First-principles data

Crystal  Symmetry  Functional  Result  observed
tetragonal LaVO4  I41/amd  hybrid DFT (HSE06)  theoretical band gap 4.58 eV  LaVO4 (P21/c): optical gap = 3.4 eV (roughly, from a Tauc plot that assumes an indirect gap, at room temperature, by diffuse reflectance, on a polycrystal)
beryllium titanate  Amm2  hybrid DFT (HSE06)  theoretical least direct gap 4.29 eV  -
Lu2OsSc2  I4/mmm  DFT-PBEsol  theoretical band gap 0.00 eV  -
delafossite silver ferrite  R-3m  DFT (r2SCAN)  density-of-states mass of the electrons 2.19 mₑ; electron mass in the lightest direction 0.64 mₑ; electron mass in the heaviest direction 4.86 mₑ; electrons' distance to the next band at their edge 0.39 eV; density-of-states mass of the holes 5.19 mₑ; hole mass in the lightest direction 1.67 mₑ  -